Simulation summary

[DFT (PBE)] tetragonal boron antimonide in I4/mmm: volume = 15.8 Å³ per atom
[PET-OMAD-S (machine-learned potential)] kesterite Cu2ZnSnSe4 in I-4, -1.5% uniaxial strain along [001]: volume = 22.6 Å³ per atom [experiment: unstrained Cu2ZnSnSe4 (I-42m): volume 22.93 Å³/atom (diffraction)]
[DFT (PBEsol)] cubic TiCd₂SiO₆ in Fm3̄m: volume = 10.1 Å³ per atom
[RPBE] Sr2HfRuO6 in I4/m, +0.8% uniaxial strain along [100]: volume = 13.5 Å³ per atom
[DFT (PBEsol)] TlKPb2I6 in P4/mmm: volume = 48.0 Å³ per atom
[DFT (PBEsol)] tetragonal ordered Hf₀.₇₅Ti₀.₂₅S₂ in I4̄2m, P = 3 GPa: volume = 19.1 Å³ per atom
[DFT (PBE)] rhombohedral AlInO₃ in R3c: volume = 10.5 Å³ per atom
[DFT (PBE)] tetragonal ordered Sn₀.₂₅Si₀.₂₅Ge₀.₅ in P4̄m2: volume = 25.9 Å³ per atom